First-principles data

indium(II) telluride (InTe) (P63/mmc, No. 194) was studied in PET-MAD-S 1.6+D3(BJ) (machine-learned potential), where its mean atomic volume equals 35.4 A^3/atom. In experiments on InTe (Fm-3m), the volume is 29.22 Å³/atom (diffraction).